Simulation summary

* wurtzite GaP in P63mc: r2SCANh volume 20.2 Å³/atom; vs measured: GaP (F-43m): volume = 20.24 Å³/atom (diffraction)
* Ca3Fe2Si3O12 in Ia-3d: r2SCAN+U shear modulus 88 GPa, Young's modulus 222 GPa; vs measured: shear modulus = 90 GPa (andradite, garnet, single crystal, 298 K, 96 mol% andradite)
* Ta4Ni2N in Fd-3m: r²SCAN net magnetic moment 0.00 μB/atom
* TaNbO2N2 in P-1: r2SCANh computed band gap 2.80 eV